Task: estimate the r2SCAN+SOC result for the (11-20) surface of PbSiGe2 (P3m1) (8.5 Å film).
Answer: calculated band gap 0.00 eV

Task: estimate the DFT (PBEsol) result for Ti2ZrNbGe2Si6 (C222, no. 21).
Answer: volume 15.0 Å³ per atom

Q: What does DFT (PBEsol) give for a neutral N vacancy (next to 3 Hf and 1 Zr) in a sheet of HfZrN2Cl2 (24-atom cell) (remark: doubtful)?
A: The net spin moment of the cell is 0.086 μB and the largest spin moment on one atom is 0.008 μB.

Q: What does SCAN give for the neutral S vacancy (VS) (next to 1 Hf and 2 Pt) in HfPtS2Se2 (Pm, no. 6) (24-atom simulation cell, with respect to the elemental phases) (remark: doubtful: it includes the strain energy of another functional's geometry)?
A: The formation energy is 1.90 eV.

Task: estimate the DFT (PBEsol) result for MgGeN2 (P3m1, no. 156).
Answer: lattice constant a 3.209 Å, lattice constant c 5.369 Å, density 4.333 g/cm³, mean distance to the nearest neighbour 1.875 Å and shortest distance between two atoms 1.758 Å
Measurements on MgGeN2 (Pna21) find a density of 4.41 g/cm³ (X-ray density, X-ray powder diffraction).

Q: What does DFT (r2SCAN) give for the (100) surface plane of MnP-type RuP (5.5 Å thick)?
A: The work function is 5.01 eV.

Task: estimate the DFT (PBE) result for the (110) surface plane of ordered Hf0.25Ti0.75N (P4/mmm, no. 123) (10.9 Å thick).
Answer: work function 2.61 eV

Task: estimate the DFT (PBEsol) result for the (11-20) surface plane of CuPt-ordered InP0.5As0.5 (8.5 Å thick).
Answer: ionization energy 5.07 eV

Q: What does PBE+D3 give for the (010) surface plane of ordered Mg0.8Cd0.2O (Immm, no. 71) (4.4 Å thick)?
A: The ionization energy is 5.00 eV.

Q: What does PBE+D3(BJ) give for wurtzite CdTe (P63mc, no. 186)?
A: The calculated widest gap near the Fermi level is 0.883 eV and the calculated gap between filled and empty levels is 0.883 eV.
Measurements on CdTe (wurtzite, P63mc) find a band gap of 1.53 eV (nanostructure, micro-photoluminescence).

Q: What does DFT (r2SCAN) give for the (001) surface plane of anatase HfO2 (13.1 Å thick) (remark: doubtful: it includes the strain energy of another functional's geometry)?
A: The surface energy is 1.44 J/m².

Task: estimate the DFT (PBEsol) result for a neutral Ni vacancy (4-fold site) in Ni2P (P-62m) (27-atom cell).
Answer: density of states within about 0.4 eV of the Fermi level 0.541 states/eV per atom

Q: What does DFT (PBE) give for the (100) surface plane of Ti-W compound TiW2 (C2/m, no. 12) (3.9 Å thick)?
A: The surface energy is 2.85 J/m².

Q: What does PBE0@PBE give for PTaO2Se2 (Pm, no. 6)?
A: The calculated band gap is 3.09 eV.

Q: What does PBE+D3(BJ) give for the neodymium lanthanum bromide NdLaBr4 (C2/m, no. 12)?
A: The largest spin moment on one atom is 3.455 μB.

Q: What does HSE06@PBE give for the (110) surface plane of B3 MgO (9.6 Å thick)?
A: The calculated smallest direct gap is 4.808 eV.
As measured, bulk MgO (Fm-3m) has a band gap of 7.6 eV.

Q: What does SevenNet-0 (machine-learned potential) give for a B-on-Si substitution (BSi) (site 1 of 3) in GeSi5 (I-4m2, no. 119) (1 of 25 replaced)?
A: The substitution energy is 0.76 eV.

Task: estimate the DFT (PBE) result for the (100) surface plane of cubic PdSe2 (9.3 Å thick).
Answer: surface energy 0.20 J/m²

Q: What does DFT (r2SCAN) give for the (001) surface of V2NbTa2C5 (Immm) (15.3 Å film) (remark: doubtful: it includes the strain energy of another functional's geometry)?
A: The surface energy is 3.57 J/m².

Task: estimate the PBE+D3 result for a neutral S-on-Ga antisite in a sheet of GaS (36-atom cell) (remark: doubtful).
Answer: ionization energy 5.94 eV

Task: estimate the DFT (PBEsol) result for GaAl5N5P (P3m1, no. 156).
Answer: density of states within about 0.4 eV of the Fermi level 0.086 states/eV per atom

Task: estimate the SCAN result for the neutral O interstitial (O_i) in Ir-Cu-Al compound IrCuAl4 (I422, no. 97) (24-atom simulation cell, with respect to the elemental phases) (remark: doubtful: it includes the strain energy of another functional's geometry).
Answer: formation energy -4.24 eV

Task: estimate the SevenNet-0 (machine-learned potential) result for a neutral Sn-on-Ge antisite (site 3 of 9) in SnGe9 (R3m) (30-atom cell, Sn-rich).
Answer: formation energy 0.18 eV

Q: What does PBE+D3(BJ) give for a sheet of Sb2Se2Te (R-3m) (3 layers)?
A: The electron affinity is 4.69 eV.

Q: What does PBE+D3(BJ) give for a free-standing 2D crystal of NbSeSBr2 (P-1, no. 2) (number of layers: 2)?
A: The calculated smallest direct gap is 1.367 eV.

Q: What does LAK give for the (11-20) surface plane of YSeH (P-6m2, no. 187) (5.7 Å thick)?
A: The ionization energy is 4.63 eV.

Task: estimate the DFT (PBEsol) result for the magnesium zinc sulfide Mg6ZnS7 (R-3m, no. 166).
Answer: lattice constant a 3.647 Å and lattice constant c 62.47 Å

Task: estimate the DFT (LDA) result for the (11-20) surface plane of ordered Sn0.25Ge0.75 (R3m, no. 160) (4.2 Å slab, dangling bonds saturated with H) (remark: doubtful: it includes the strain energy of another functional's geometry).
Answer: surface energy relative to the bulk and H2 molecules 0.192 J/m²

Q: What does PET-MAD-S 1.6 (machine-learned potential) give for the Mg-Al compound MgAl7 (R-3m, no. 166)?
A: The elastic constant C44 is 36.90 GPa.

Q: What does PET-MAD-S 1.6 (machine-learned potential) give for Hf3Zr3C5N (P31m, no. 157)?
A: The shear modulus (Hill average) is 132.3 GPa, the Young's modulus (Hill average) is 328.1 GPa, the highest zone-centre vibration of the computed cell is 680.4 cm⁻¹, the energy of mixing from HfZrN2 and HfZrC2 in the P-6m2 structure is -1.118 meV/atom, the Poisson's ratio (Hill average) is 0.240 and the longitudinal speed of sound in a polycrystal is 6.321 km/s.

Task: estimate the PET-OMat-S (machine-learned potential) result for the (010) surface of HfVO4 (Cmmm) (6.7 Å film).
Answer: surface energy 0.67 J/m²

Q: What does hybrid DFT (HSE06) give for the (100) surface plane of ordered Sn0.5Ge0.5O2 (P-421m, no. 113) (4.7 Å thick)?
A: The ionization energy is 9.69 eV.